Compound; Space group; System; experiment; Theory; Volume [Å³/atom]
MgSb; Pbca; -; -; LDA; 27.3
O₄SiTi₃; Imm2; -; -; PET-OMat-S (machine-learned potential); 10.5
PbLi2Sn; Fm-3m; -; -; GGA-PBE; 21.6
PbSi₇; R3m; -; -; r²SCAN; 22.2
Ge₃Ni₃PdSi; Pm; -; -; GGA-PBEsol; 13.5
BaSi2; P6/mmm; -; volume = 26.87 Å³/atom (diffraction); r²SCAN+D3(BJ); 24.8
AsBrNaY; R3m; -; -; PET-OMAD-S (machine-learned potential); 26.5
CNNb₂; P4/mmm; ε_[100] = +4.5%, uniaxial; -; PET-OMat-S (machine-learned potential); 11.4
HfS₂SnTe₂; P3m1; +1% equibiaxial strain in (0001); -; PBE+D3(BJ); 26.6
stannous oxide; Cmc2₁; -; volume = 19.88 Å³/atom (diffraction); rev-vdW-DF2; 18.0
PdPtSi₂; Pmn2₁; ε_[100] = -1%, uniaxial; -; LDA; 14.5
Ti3Ni12Ga; P-6m2; -; -; GGA-PBE; 11.6
AuB₂C₂Li; P3̄m1; -; -; rev-vdW-DF2; 10.4
bismuth monotelluride; R3̄m; -0.5% equibiaxial strain in (0001); unstrained BiTe (P-3m1): volume = 33.89 Å³/atom (diffraction); GGA-PBE; 33.7
cubic strontium titanium oxide; -; -; volume = 11.85 Å³/atom (diffraction); optB88-vdW; 12.2
Ta2Si; P-3m1; -; -; GGA-PBE; 17.7